DFT results

ordered Zn0.5Cd0.5O (Cm), biaxial ε∥ = -1%, (010) plane
functional: PET-OMAD-S (machine-learned potential)
cell volume per atom: 14 Å³ per atom

Zr2CSn MAX phase (P63/mmc)
functional: GGA-PBEsol
cell volume per atom: 18 Å³ per atom

CoNi2TeO6 (R3)
functional: GGA-PBE
cell volume per atom: 11 Å³ per atom

Zr6AlSb (C2/m), biaxial ε∥ = +2%, (001) plane
functional: GGA-PBEsol
cell volume per atom: 21 Å³ per atom

cubic GeTe
functional: GGA-PBEsol
cell volume per atom: 26 Å³ per atom
experiment: volume = 26.81 Å³/atom (diffraction)

CoFe (Cmmm), uniaxial strain ε = +0.75% along [001]
functional: GGA-PBEsol
cell volume per atom: 11 Å³ per atom
experiment: unstrained CoFe (Pm-3m): volume = 11.66 Å³/atom (diffraction)

Mn2IrCo (C2/m), biaxial ε∥ = +1%, (001) plane
functional: GGA-PBEsol
remark: not the ground state
cell volume per atom: 11 Å³ per atom

BaHfZn2 (P4/mmm), -1% uniaxial strain along [110]
functional: GGA-PBEsol
cell volume per atom: 22 Å³ per atom

Zr4CN3 (Cmmm)
functional: GGA-PBE
cell volume per atom: 12 Å³ per atom

CuPdAgIn (F-43m)
functional: r²SCAN
cell volume per atom: 16 Å³ per atom

Tl2Te5 (I4/m), biaxial ε∥ = +1.6%, (110) plane
functional: GGA-PBE
cell volume per atom: 39 Å³ per atom

CuAu-ordered Ga0.5Al0.5As
functional: LDA
cell volume per atom: 22 Å³ per atom

TiGeSiO6 (P2)
functional: SevenNet-l3i5 (machine-learned potential)
cell volume per atom: 17 Å³ per atom

NbMoRu6 (P4/mmm)
functional: PW91
cell volume per atom: 15 Å³ per atom

Mg3Pb3Zn2S8 (C2/m)
functional: GGA-PBE
cell volume per atom: 21 Å³ per atom

CrW2CN2 (Amm2), -1% uniaxial strain along [100]
functional: GGA-PBEsol
cell volume per atom: 9 Å³ per atom